Calculations on rock-salt lead(II) sulfide with DFT (r2SCAN) yield an average volume per atom of 26.4 Å3/atom. When PbS (Fm-3m) is measured, the volume is 25.86 Å³/atom (120 K, diffraction).
Calculations on germanium telluride (GeTe) (No. 194) with PET-OMat-S (machine-learned potential) yield an average volume per atom of 27.7 Å3/atom. Measurements on GeTe (Fm-3m) find a volume of 26.81 Å³/atom (diffraction).
With DFT (r2SCAN), we obtain for HfZr₃Se₈ (No. 21) a density ρ of 5.585 g/cm³, a nearest-neighbor distance averaged over all atoms of 2.653 angstrom, an a of 7.527 angstrom, a cell length b of 11.38 angstrom, a c lattice constant of 7.527 angstrom and an average nearest-neighbor distance at the 3-coordinate Se site of 2.665 angstrom.
With GW (G0W0 from PBE), we obtain for B2 lithium chloride a calculated minimum vertical band gap of 7.355 eV. As measured, LiCl (rock salt, Fm-3m) has a band gap of 9.4 eV (mostly low-temperature values).
Calculations on Cr₃AlB₄ (No. 47) (+1.5% uniaxial strain along [010]) with SevenNet-l3i5 (machine-learned potential) yield an average volume per atom of 8.8 Å3/atom. In experiments on unstrained Cr3AlB4 (Pmmm), the volume is 8.83 Å³/atom (diffraction).
With DFT-PBEsol, we obtain for GaAlN₂ (No. 123) (-0.8% biaxial strain in the (001) plane) a perpendicular strain ε_⊥ along the (001) normal of 0.723 %.
Calculations on eta2-AlCu (C2/m) with DFT (r2SCAN) yield a shortest Cu nearest-neighbor distance of 2.384 angstrom.
With DFT-PBE, we obtain for ZrSiC₂ (No. 156) (remark: doubtful: it includes the strain energy of another functional's geometry) an E_form of -0.06 eV/atom.
With DFT-PBEsol, we obtain for SrAgMnAs₂ (No. 119) a magnetic moment per atom of 0.79 μ_B/atom.
With DFT-PBEsol, we obtain for B2 CoAl (Pm-3m) an a of 2.822 angstrom, a density ρ of 6.345 g/cm³, a nearest-neighbor distance averaged over all atoms of 2.444 angstrom, a minimum distance from Al to its nearest neighbors of 2.444 angstrom and a longest center-to-vertex distance in the Al coordination polyhedron of 2.444 angstrom. Experiment gives it a = 2.86 Å and a density of 6.07 g/cm³ (pycnometric).
With PET-OMat-S (machine-learned potential), we obtain for AuAgSn₂ (No. 187) a C44 of 20.31 GPa.
Calculations on MgZnO₂ (No. 160) (+1% biaxial strain in the (0001) plane) with DFT-PBEsol yield a calculated minimum vertical band gap of 1.527 eV. When MgZnO2 (alloy, P63mc) is measured, the band gap is 4.5 eV (film).